Computed values

formula, space group, system, method, remark, result, lab value
MnFe3N4 (manganese iron nitride), "I-42m, tetragonal", "chromium on the manganese site, 1/4 substitution", r²SCAN+rVV10, -, spin polarization around the Fermi energy -4.80 %, -
V-Sn compound V2Sn, "I4/mmm, tetragonal", "(110) surface, slab thickness = 11.4 Å", PBEsol, -, specific surface energy 1.65 J/m^2, -
PbHfO3 (lead hafnium oxide), "P2_1/m, monoclinic", -, PBEsol, -, average volume per atom 14.8 Å^3/atom, "PbHfO3 (Pbam): volume = 14.10 Å³/atom (100 K, diffraction)"
Cd4ZnSeTe4, Cm, "neutral Te vacancy (site 4 of 4), 30-atom cell, from the pure elements", LDA, doubtful: it includes the strain energy of another functional's geometry, defect formation enthalpy ΔH_f 3.01 eV, -
La-Rh-In compound La3Rh2In3, "P-62m, hexagonal", -, SevenNet-0 (machine-learned potential), -, K_0 65 GPa, -
Ni-Zn compound NiZn5, "Amm2, orthorhombic", -, r2SCAN, -, K_0 119 GPa, -
Ca2AgZn4Ge3, P-4m2, "neutral Ca vacancy, 30-atom cell", PBEsol, -, mean radial shift ⟨Δr⟩ of the defect's first neighbours (negative if inward) -0.013 Å; maximum atomic displacement in the host lattice 0.074 Å, -
Y2Cu3Si, Pmm2, -, optB86b-vdW, -, DOS near E_F (about ±0.4 eV) 0.614 states/eV per atom, -